First-principles data

With DFT (PBEsol), we obtain for rhombohedral LaAlO3 (R-3c) (+2.4% shear strain between [1-100] and [11-20]) (remark: doubtful) a direction-averaged hole mass mh (harmonic mean) of 1.467 m_0.

Calculations on Hf2Zr2Al3 (P6/mmm) ((0001) in-plane biaxial strain of +2%) with N12 yield a DOS within ~0.2 eV of EF of 0.476 states/eV per atom, an elastic strain energy of 11.43 meV per atom and an average of the two in-plane principal stresses (tension taken as positive) of 4.903 GPa.

Calculations on Fe3Co4Sn2 (P-3m1) with DFT (PBEsol) yield an E_form of 0.0 eV per atom.

Calculations on TiNiPb (Cmcm) with PET-OMat-S (machine-learned potential) yield an atomic volume of 17 Å³ per atom.

With rev-vdW-DF2, we obtain for SnNBr (R-3m) an atomic volume of 19 Å³ per atom.

Calculations on CoIrSb2O8 (P-1) ((010) in-plane biaxial strain of +0.75%) with r2SCAN meta-GGA yield a DOS within ~0.4 eV of EF of 0.445 states/eV per atom, an elastic strain energy of 0.560 meV per atom and an average of the two in-plane principal stresses (tension taken as positive) of 1.259 GPa.

With DFT-LDA, we obtain for CuZnAs (P6_3mc) (-4.5% biaxial strain in (11-20), no Poisson relaxation) a DOS within ~0.2 eV of EF of 0.060 states/eV per atom.

With DFT-LDA, we obtain for Mg2Fe3Ga (R-3m) a DOS within ~0.2 eV of EF of 1.034 states/eV per atom, a spin polarization near the Fermi level of -29.23 %, a maximum site-projected spin moment of 1.734 μ_B, a magnetocrystalline anisotropy energy (MAE, easy axis positive) of -0.183 meV per atom, a magnetocrystalline anisotropy energy per unit volume (positive values favor an easy axis) of -2.203 MJ/m³ and a local orbital moment on the most magnetic species of 0.048 μ_B.

With PET-MAD-S 1.6 (machine-learned potential), we obtain for InCdGaF6 (P312) an E_form of -2.5 eV per atom.

With r2SCAN meta-GGA, we obtain for Nb7Mn (I4/mmm) a DOS within ~0.2 eV of EF of 1.034 states/eV per atom.

With rev-vdW-DF2, we obtain for NbW3S7Se (P3m1) ((0001) in-plane biaxial strain of -0.75%) an atomic volume of 18 Å³ per atom.

With PET-OMat-S (machine-learned potential), we obtain for SmPtGe (Cmcm) a bulk modulus B0 of 98 GPa.

With rVV10, we obtain for GeH3Cl (Cmc2_1) a CBM effective mass of 0.50 m_0.

With HSE06+D3(BJ), we obtain for C20H8S2 (P21/c) (remark: doubtful) a direction-averaged hole mass mh (harmonic mean) of 2.544 m_0.

Calculations on Mn2CuSnS4 (I-42m) with MACE-MPA-0 (machine-learned potential) yield an atomic volume of 22 Å³ per atom.

With PET-OMat-S (machine-learned potential), we obtain for Sc4NiPt3Cu4Sn4 (P-43m) an atomic volume of 17 Å³ per atom.

Calculations on PbSnZnTe3 (Imm2) with DFT (PBEsol) yield an atomic volume of 29 Å³ per atom.

Calculations on B2 NiTi (Pm-3m) with r2SCAN-L yield an atomic volume of 13 Å³ per atom. When NiTi (P21/m) is measured, the volume is 13.70 Å³/atom (diffraction).

With HSE06@PBE, we obtain for Ca2SbTaO6 (R-3) (at 6 GPa) a calculated Eg^dir of 2.319 eV.

Calculations on Ti4IrNi3 (R-3m) with PET-OMat-S (machine-learned potential) yield a min. optical phonon freq. at Γ (imag. as negative) of -65.92 1/cm.

With r2SCAN meta-GGA, we obtain for ScAgHfSe4 (Imma) an atomic volume of 25 Å³ per atom.

With r2SCAN meta-GGA, we obtain for beta-NaFeO2-type ZnGeN2 (+1% strain applied along the [001] axis) a maximum distance from Ge to its first-shell neighbors of 1.874 Å and a ⟨ε⊥⟩ of -0.211 %.

Calculations on LaCuSb2O7Cl (P4/mmm) (external pressure of 3 GPa) with HSE06 hybrid DFT yield a maximum site-projected spin moment of 0.783 μ_B.

With TASK, we obtain for Ba3GeS4 (P4/mmm) a CBM effective mass of 0.29 m_0.

With r2SCAN meta-GGA, we obtain for MnZnGa4O8 (F-43m) ((111) in-plane biaxial strain of +1%) (remark: doubtful) a direction-averaged hole mass mh (harmonic mean) of 2.159 m_0.

Calculations on Hf2NbS5Te (Cm) with HSE06+D3(BJ) yield a DOS within ~0.2 eV of EF of 0.277 states/eV per atom.

Calculations on Co3GeTe2 (P6_3/mmc) with rev-vdW-DF2 yield an E_form of -0.2 eV per atom.

Calculations on Mg2Pb3S4Se (Imm2) with r2SCAN meta-GGA yield a CBM effective mass of 0.86 m_0.

With HSE06 hybrid DFT, we obtain for tetradymite-type Bi2SeTe2 (R-3m) a calculated Eg^dir of 0.674 eV. When it is measured, the band gap is 0.28 eV (kawazulite, rhombohedral tetradymite-type, 295 K, infrared transmission).

Calculations on ordered Ta0.25Nb0.75N (Pmm2) with SCAN yield a DOS within ~0.4 eV of EF of 0.193 states/eV per atom.

With vdW-DF, we obtain for In2Ti2O7 (C2/m) a CBM effective mass of 0.85 m_0.

Calculations on Li2Si3O7 (Pbcm) (-0.8% strain applied along the [100] axis) with HSE06 hybrid DFT yield a lattice parameter a of 5.940 Å, a cell parameter along the b axis of 4.899 Å, a lattice parameter c of 19.75 Å, a density of 2.428 g cm⁻³, an average nearest-neighbor distance of 1.654 Å and a minimum distance from O to its nearest neighbors of 1.578 Å. Experimentally, Li2Si3O7 (Pbcm) has a = 5.997, b = 4.869, c = 19.648 Å (298 K, diffraction, on the paper's own axes).